{"compound": "vacancy-ordered double perovskite Rb2TeCl6", "method": "GGA-PBE", "mean electronic relative permittivity": 3.094, "long-wavelength refractive index (mean over directions)": 1.759, "birefringence (extraordinary less ordinary index)": 0.000, "lowest optical phonon at the zone centre (negative if imaginary) [cm⁻¹]": -27.53, "observed": "refractive index 1.867 (K2PtCl6 type, at 589 nm)"}
{"compound": "elpasolite AlLiNa2H6", "system": "+2% [110] uniaxial strain", "method": "GGA-PBE", "mean electronic relative permittivity": 3.631, "long-wavelength refractive index (mean over directions)": 1.906}
{"compound": "CuAu-ordered InGaP2", "space_group": "P-4m2", "system": "+3% biaxial strain in the (001) plane", "method": "GGA-PBE", "remark": "doubtful", "mean electronic relative permittivity": 12.56}
{"compound": "Tl2SnCl6", "space_group": "Fm-3m", "method": "r²SCAN", "mean electronic relative permittivity": 3.581, "long-wavelength refractive index (mean over directions)": 1.892, "birefringence (extraordinary less ordinary index)": 0.000, "observed": "refractive index 1.886 (powder, at 589 nm, grain immersion in white light)"}